{"compound": "TiPbS2Se2", "space_group": "P3m1", "method": "optB88-vdW", "N(E) within ~0.2 eV of EF [states/eV per atom]": 0.260}
{"compound": "PbSnSeTe", "space_group": "R3m", "system": "at 3 GPa", "method": "PET-OMAD-S (machine-learned potential)", "lowest ω_opt(Γ) (< 0 if imaginary) [cm^-1]": 64.68}
{"compound": "CoPd", "space_group": "P-6m2", "system": "on the lattice of CoAg", "method": "DFT-PBE", "average nearest-neighbour interatomic distance [Å]": 2.719, "mean bond length between the Pd site and its 12 nearest neighbours [Å]": 2.748}
{"compound": "geikielite (MgTiO3)", "space_group": "R-3", "system": "-2% uniaxial strain along [11-20]", "method": "PET-OMat-S (machine-learned potential)", "atomic volume [Å3/atom]": 10.5, "measured": "unstrained MgTiO3 (R-3): volume = 10.25 Å³/atom (diffraction)"}
{"compound": "HfPtS2Se2", "space_group": "Pm", "system": "+4.5% shear strain between [010] and [100]", "method": "PET-OMAD-S+D3(BJ) (machine-learned potential)", "lowest ω_opt(Γ) (< 0 if imaginary) [cm^-1]": 76.74}
{"compound": "ordered Sn0.5Si0.5O2", "space_group": "Cmmm", "method": "PET-OMat-S (machine-learned potential)", "lowest ω_opt(Γ) (< 0 if imaginary) [cm^-1]": 118.4}
{"compound": "AgCuBr2", "space_group": "R3m", "method": "revPBE", "theoretical VBM–CBM gap [eV]": 0.73}
{"compound": "Ge4SSe2Te", "space_group": "Pm", "system": "+1.5% biaxial strain in the (001) plane", "method": "rVV10", "atomic volume [Å3/atom]": 26.3}